compound, space group, case, measured, theory, remark, energy of formation [eV/atom]
BaSrYVO6, I-4, -, -, LAK, doubtful: it includes the strain energy of another functional's geometry, -3.25
trigonal Pt₂PdSe₆, No. 162, "ordering with P3̄1m symmetry, 33% of pairs unlike", -, MACE-MPA-0 (machine-learned potential), doubtful: it includes the strain energy of another functional's geometry, -0.33
hexagonal FeCo₄Pt, No. 191, -, -, r2SCAN-L, doubtful: it includes the strain energy of another functional's geometry, -0.02
tetragonal PrIrSi, No. 129, -, -, PET-OMat-S (machine-learned potential), -, -0.92
hexagonal CuZnAs, No. 186, -, -, HSE, doubtful: it includes the strain energy of another functional's geometry, -0.16
cubic Fe₆PtNi, No. 225, -, -, GGA-PBEsol, -, 0.02
V4Nb4Mo, I4/mmm, -, -, PET-OMat-S (machine-learned potential), -, 0.04
hexagonal Ni₆In₂SnSb, No. 187, -, -, PET-OMat-S (machine-learned potential), -, -0.12
monoclinic KLaZr₂O₆, No. 12, -, -, GGA-PBEsol, -, -3.18
tetragonal Fe₂Pt₅Zn, No. 139, ferromagnetically ordered, -, HSE, doubtful: it includes the strain energy of another functional's geometry, -0.50
trigonal LiAlW₂O₈, No. 164, -, -, r²SCAN, -, -2.51
La5AgSe8, I-4, -, -, HSE, -, -2.07
BeCd3Se2Te2, Pmm2, -, -, SevenNet-l3i5 (machine-learned potential), -, -0.51
cubic IrSn₂, No. 225, -, -, RPA@r2SCAN, -, -0.32
trigonal Ga₂Sb₄N₃P₃, No. 156, -, -, rVV10, -, 0.26
orthorhombic Sn₂HgSeTe₂, No. 44, -, -, r²SCAN, -, -0.23
monoclinic B₄N₂PBi, No. 8, -, -, r²SCAN, -, 0.03
orthorhombic Ca₃LaTe₄, No. 65, -, -, HSE, doubtful: it includes the strain energy of another functional's geometry, -1.80
Ga2Se2S, R3m, -, -, r2SCAN+rVV10, "doubtful: the cells may differ in a second way, such as a distortion that only some of them made, so their differences needn't come from the stated change", -0.66
monoclinic Mg₂HfO₄, No. 12, -, -, GGA-PBEsol, -, -3.10
orthorhombic InSbO₄, No. 65, -, -, DFT-LDA, -, -1.67
orthorhombic Mg₁₀SeSTe₈, No. 21, -, -, GGA-PBEsol, -, -0.90
orthorhombic MoRu₂Al₆, No. 69, -, -, vdW-DF3-opt1, doubtful: it includes the strain energy of another functional's geometry, -0.45
tetragonal Cu₂ZnSnS₄, No. 112, -, Cu2ZnSnS4 (I-4): formation enthalpy -467.6 kJ/mol, mBEEF, doubtful: it includes the strain energy of another functional's geometry, -0.50
tetragonal Au₄Zn, No. 139, -, -, GGA-PBEsol, -, -0.10
trigonal NaRuS₂, No. 164, -, -, PET-OMat-S (machine-learned potential), -, -0.59
trigonal SnAu₂InBi, No. 156, -, -, r2SCAN+rVV10, -, 0.00
trigonal NaLa₂Se₃, No. 164, -, -, BLYP, -, -1.95
orthorhombic TaSn₂, No. 70, -, -, optB88-vdW, doubtful: it includes the strain energy of another functional's geometry, -0.01
rhombohedral CdHg₂S₂Se, No. 160, -, -, r2SCAN+D4, -, -0.40
BiAlH6, Fm-3m, -, -, HSE, doubtful: it includes the strain energy of another functional's geometry, 0.33
SnBr2, P42/mnm, -, "SnBr2 (Pnma): formation enthalpy -63.6 kcal/mol (single crystal, 298 K)", r2SCAN+rVV10, -, -0.98